First-principles data

NiFe in Imma by LDA → net spin moment 1.48 Bohr magnetons per atom [lab value: Fe0.5Ni0.5 (alloy, Fm-3m): saturation moment per atom 1.69 μB (experimental value quoted from Swartzendruber et al.)]
SiGe in Imm2, ε_[100] = -1.6%, uniaxial by GFN1-xTB (tight binding) → strain energy 2.044 meV per atom, applied uniaxial stress (σ > 0 for tension) -1.787 GPa
Bi3Pb in Cm by revPBE → calculated VBM–CBM gap 0.00 eV
CdHgSSe in P3m1 by PBEsol → lowest optical phonon frequency at Γ (imaginary shown as negative) 27.06 cm^-1
WNb2VO8 in Pm by PBEsol → shortest O–neighbor distance in the first coordination shell 1.907 Å, longest O–neighbour distance in the first coordination sphere 2.069 Å
cubic SrTiO3 in Pm-3m, ε_[001] = +1%, uniaxial by r²SCAN → effective mass of electrons 0.60 mₑ [lab value: SrTiO3 (Pm-3m): electron mass 1.8 mₑ (roughly, a density-of-states mass, at light doping, below 9 K, from the electronic specific heat, on Nb-doped single crystals)]
TaTe2 in R3m by LDA → DOS within ~0.2 eV of E_F 0.862 states/eV per atom, mean magnitude of the group velocity on the Fermi surface 2.680 10⁵ m/s
Na2SrGeS4 in I-42m, ε_[001] = +1.5%, uniaxial by PBEsol → calculated VBM–CBM gap 2.40 eV [lab value: unstrained Na2SrGeS4 (trigonal): band gap 3.8 eV]
TiO2 in Fd-3m, (001)-plane biaxial strain: +2.4% by PBE → effective mass of electrons 0.99 mₑ [lab value: unstrained TiO2 (anatase, I41/amd): electron mass 1 m_e (smallest effective mass, slightly oxygen-deficient)]
HfSiC2 in R3m by PBE (remark: without LO-TO splitting) → maximum zone-center phonon frequency (no LO-TO splitting) 765 cm^-1
CdSnO2 in Imma by PBE+D3(BJ) → a-axis length 5.553 Å, unit-cell parameter b 5.832 Å, unit cell dimension c 8.421 Å, theoretical density 6.409 g/cm³, mean nearest-neighbor separation 2.213 Å
AlB3N4 in P-6m2, P = 6 GPa by rev-vdW-DF2 → a-axis length 2.617 Å, unit cell dimension c 23.17 Å, theoretical density 2.790 g/cm³, mean nearest-neighbor separation 1.555 Å, shortest B–neighbor distance in the first coordination shell 1.511 Å, longest B–neighbour distance in the first coordination sphere 1.511 Å